Benchmark for alpha-LiMgP

Lattice constant a. Calculations give 5.977 Å with r²SCAN and 5.968 Å with PBEsol. Experiment gives 6.02 Å (antifluorite type), 5.998 Å (cubic MgAgAs type (C1b, half-Heusler), 300 K, neutron powder diffraction) and 6.01 Å (cubic MgAgAs type (C1b, half-Heusler), X-ray powder diffraction).

Band gap. Calculations give 2.56 eV with an optimally tuned hybrid, 2.07 eV with HSEsol, 2.21 eV with HSE06@PBE, 1.52 eV with PBE, 1.40 eV with WC, 2.06 eV with MS1, 2.74 eV with GW (G0W0@r2SCAN), 1.90 eV with r²SCAN, 1.39 eV with LDA, 2.16 eV with HSE06, 2.36 eV with GW (G0W0@PBEsol), 1.40 eV with PBEsol+D3(BJ), 2.63 eV with DD-r2SCANH and 2.33 eV with GW (G0W0@PBE). Experiment gives 2.3 eV (cubic MgAgAs type (C1b, half-Heusler), powder, 300 K, UV-Vis diffuse reflectance) and 2.43 eV (optical).